{"formula": "gold aluminum gallium oxide (Au2AlGaO4)", "sg": "#166", "case": "lattice parameters set to Ag2AlGaO4 values", "xc": "r2SCAN meta-GGA", "bulk modulus [GPa]": 192}
{"formula": "copper zinc scandium selenide (CuZnScSe3)", "sg": "#8", "xc": "HSE06 hybrid DFT", "computed band gap [eV]": 1.6}
{"formula": "CaAl2S4 (calcium thioaluminate)", "sg": "#97", "case": "-1.6% [100] uniaxial strain", "xc": "r2SCAN meta-GGA", "hole mass (harmonic mean over directions) [m_e]": 1.138, "energy relative to the unstrained cell [meV/atom]": 0.790, "uniaxial stress, positive in tension [GPa]": -0.674}
{"formula": "C28H12F4N4O2S2", "sg": "#2", "case": "under an applied pressure of 4 GPa", "measured": "C28H12F4N4O2S2 (P-1) at ambient pressure: volume 11.58 Å³/atom (298 K, diffraction)", "xc": "rVV10", "remark": "doubtful: the cell isn't fully relaxed", "volume [Å³ per atom]": 9}
{"formula": "lanthanum silver sulfide (La4AgS7)", "sg": "#12", "xc": "WC", "density of states within about 0.4 eV of the Fermi level [states/eV per atom]": 0.073}
{"formula": "molybdenum platinum selenide (MoPt2Se6)", "sg": "#12", "xc": "rev-vdW-DF2", "density of states within about 0.2 eV of the Fermi level [states/eV per atom]": 0.468, "spin polarisation near the Fermi level [%]": 4.31, "largest spin moment on one atom [μB]": 1.118}
{"formula": "Zr3Ni4Ge2Si2", "sg": "#71", "case": "biaxial ε∥ = +3%, (010) plane", "xc": "r2SCAN meta-GGA", "volume [Å³ per atom]": 15}
{"formula": "Ca2GeS4", "sg": "#11", "case": "+2.4% [001] uniaxial strain", "xc": "r2SCAN meta-GGA", "volume [Å³ per atom]": 23}